First-principles data

Formula & Symmetry & System & Theory & Remark & Mean electron mass [m_e] & observed \\
\hline
C4Br4S3 & P-1 & - & DFT-LDA & doubtful & 1.44 & - \\
triclinic C$_8$H$_5$ClN$_4$ & P$\bar{1}$ & at 1.5 GPa & rVV10 & - & 1.38 & - \\
tetragonal ordered HfSi$_{0.5}$Ge$_{0.5}$O$_4$ & I$\bar{4}$m2 & - & TPSS & - & 0.56 & - \\
tetragonal B$_3$In$_2$N$_5$ & I$\bar{4}$m2 & at 8 GPa & DFT (PBEsol) & - & 0.20 & - \\
cubic TeZn & F$\bar{4}$3m & - & DFT (PBEsol) & - & 0.08 & electron mass = 0.13 m_e \\
wurtzite CdTe & - & +3.6% shear strain between [11-20] and [1-100] & DFT (PBEsol) & - & 0.06 & unstrained CdTe (F-43m): electron mass = 0.11 m_e (298 K) \\
monoclinic C$_5$H$_{11}$NO$_2$ & P2$_1$/c & - & rVV10 & doubtful: two programs disagree under rVV10 & 1.51 & - \\
monoclinic ordered Mg$_{0.5}$Cd$_{0.25}$Zn$_{0.25}$S & Cm & - & rVV10 & - & 0.19 & - \\
orthorhombic ordered Ba$_{0.75}$Sr$_{0.25}$O & Amm2 & - & HSE06 hybrid DFT & - & 0.46 & - \\
tetragonal Cu$_2$O$_2$Sr & I4$_1$/amd & - & r2SCAN+D4 & doubtful: the result may have an error that comes from the set-up or the analysis & 0.53 & - \\
MgY2SiSe6 & R-3 & - & r2SCAN meta-GGA & - & 0.34 & - \\
trigonal O$_2$SYb$_2$ & P$\bar{3}$m1 & at 3 GPa & r2SCAN-L & doubtful & 0.68 & - \\
trigonal Se$_2$TeZn$_3$ & P31m & - & r2SCAN meta-GGA & - & 0.13 & - \\
KLi3Ta4O12 & Im-3 & - & r2SCAN meta-GGA & doubtful & 0.53 & - \\
Ge3Se2Te & P3m1 & - & MVS & - & 0.17 & - \\
cubic HfPbS$_3$ & Pm$\bar{3}$m & - & DFT (PBEsol) & doubtful & 0.23 & - \\
trigonal ordered Ga$_{0.75}$Al$_{0.25}$P$_{0.25}$As$_{0.75}$ & P3m1 & +1% biaxial strain in the (10-10) plane & SCAN+rVV10 & - & 0.08 & - \\
monoclinic Cd$_2$SnTe$_5$Zn$_2$ & Cc & - & DFT (PBEsol) & - & 0.25 & - \\
tetragonal CaTiO3 & I4/mcm & - & HSE06 hybrid DFT & doubtful & 0.77 & - \\
LiSn2Cl5 & P1 & +3% biaxial strain in the (001) plane, other dimensions held & r2SCAN-L & doubtful & 0.92 & - \\
C12H8AuN5O3 & C2 & -0.75% biaxial strain in the (001) plane & rVV10 & - & 3.45 & - \\
trigonal ordered CaZn$_2$S$_{2.5}$Te$_{0.5}$ & P3 & - & r2SCAN meta-GGA & - & 0.20 & - \\
Be2Mg3Se2Te3 & R3m & +1% biaxial strain in the (0001) plane & r2SCAN meta-GGA & - & 0.26 & - \\
rhombohedral S$_3$Se$_3$TiZr$_2$ & R3 & - & r2SCAN meta-GGA & - & 0.65 & - \\